First-principles data

| compound | space group | system | functional | remark | result | measured |
|---|---|---|---|---|---|---|
| BaMg2LaCu | P4/mmm | - | hybrid DFT (HSE06) | doubtful: it includes the strain energy of another functional's geometry | formation energy per atom 0.03 eV per atom | - |
| BaPdP | P63/mmc | - | WC | - | electronic density of states near the Fermi level (within about 0.2 eV) 0.637 states/eV per atom | - |
| CO₂ (carbon dioxide) | P4₂/mnm | pressurized to 4 GPa | rev-vdW-DF2 | without LO-TO splitting | highest optical phonon frequency at Γ 2341 cm-1 | CO2 (alpha-CO2 (cubic), Pa-3): highest zone-centre phonon 2344 cm⁻¹ (film, 65 K, infrared transmission spectroscopy) |
| RbKNaCuF6 | F-43m | - | PBEsol+SOC | - | net magnetic moment μ 0.20 Bohr magnetons per atom | - |
| Ir₃Pd₂Cu | P3̄m1 | pressurized to 3 GPa | MACE-MPA-0 (machine-learned potential) | - | V/N 14.0 Å³ per atom | - |
| BaAg₂As₂ | I4/mmm | -0.8% uniaxial deformation along [001] | DFT (PBEsol) | - | V/N 22.6 Å³ per atom | unstrained BaAg2As2 (I4/mmm): volume 23.02 Å³/atom (295 K, diffraction) |
| Mn2GeSe4 | I-42m | - | DFT (PBEsol) | - | formation energy per atom -0.28 eV per atom | - |
| Co₂NiSn | P4/mmm | - | DFT (PBEsol) | doubtful: it relaxed to a cell whose proportions differ from the given one's by over 8% | net magnetic moment μ 0.53 Bohr magnetons per atom | - |
| Au₇Cu₂ | P3̄1m | - | hybrid DFT (HSE06) | doubtful: it includes the strain energy of another functional's geometry | formation energy per atom -0.02 eV per atom | - |
| TaMnGa | I4mm | - | WC | - | electronic density of states near the Fermi level (within about 0.2 eV) 1.018 states/eV per atom; average Fermi velocity 2.006 10⁵ m/s; spin polarization ratio near the Fermi energy 3.33 %; largest atomic spin magnetic moment 0.389 μB | - |
| Ag₅F₄I | I4/m | - | DFT (r2SCAN) | - | density ρ 7.167 g/cm^3; mean nearest-neighbour distance 2.351 Å; unit-cell parameter a 7.989 Å; c-axis lattice parameter 5.388 Å | - |
| CdGeTeO₆ | P312 | - | DFT (PBEsol) | doubtful | reciprocal of the direction-averaged inverse hole effective mass 1.216 m₀ | - |
| C₂ZnN₂Se₂ | P2₁/c | - | r2SCAN+D3(BJ) | - | V/N 19.2 Å³ per atom | - |
| Mg8Si3GeO16 | Pm | - | DFT (LDA) | doubtful: it includes the strain energy of another functional's geometry | formation energy per atom -3.01 eV per atom | - |
| SrTaNO2 | Ima2 | - | hybrid DFT (HSE06) | - | formation energy per atom -2.52 eV per atom | - |
| WAl₅ | R32 | ε_biax = +1% in the (101̄0) plane | DFT (r2SCAN) | - | V/N 15.3 Å³ per atom | - |
| C₅FeO₅ | C2/c | - | r2SCAN+rVV10 | - | unit-cell parameter a 11.45 Å; b lattice parameter 6.612 Å; c-axis lattice parameter 9.019 Å; density ρ 2.008 g/cm^3; mean nearest-neighbour distance 1.201 Å; β (conventional cell) 108.4 ° | a = 11.71, b = 6.8, c = 9.28 Å (X-ray diffraction, on the paper's own axes) |
| ordered Sc₀.₆Ga₀.₄N | I4̄m2 | ε_biax = -1.2% in the (001) plane | mBJ | - | reciprocal of the direction-averaged inverse hole effective mass 1.141 m₀ | - |
| Pt₂Ni₃Pb₄ | P3m1 | ε_biax = -1.5% in the (0001) plane | DFT (r2SCAN) | - | electronic density of states near the Fermi level (within about 0.2 eV) 0.500 states/eV per atom; strain energy per atom 5.663 meV atom⁻¹; ⟨σ∥⟩ (tension positive) -3.265 GPa | - |
| PbIn₂SnO₆ | R3̄ | - | DFT (LDA) | - | electron effective mass 0.28 m₀ | - |
| TaWV₂C₄ | C2/m | - | PET-OMat-S (machine-learned potential) | - | V/N 10.0 Å³ per atom | - |
| ordered Cd₀.₅Zn₀.₅Te | P4̄m2 | - | PBEsol+SOC | - | calculated Eg 0.39 eV | - |
| NbNi₃Ge₂ | P6₃/mmc | - | SOGGA | - | electronic density of states near the Fermi level (within about 0.4 eV) 0.643 states/eV per atom | - |
| Ru₂CuAl | P4/mmm | - | DFT (LDA) | without LO-TO splitting | highest optical phonon frequency at Γ 366 cm-1 | - |